chalcopyrite ZnGeP2 (space group #122)
functional: r²SCAN
K_0: 84 GPa
observed: bulk modulus = 79 GPa (energy-dispersive x-ray diffraction in a diamond anvil cell)

O3 Si1 Sr1(010) surface (space group #33), 5.6 Å slab
functional: optB86b-vdW
CBM depth below vacuum: 2.01 eV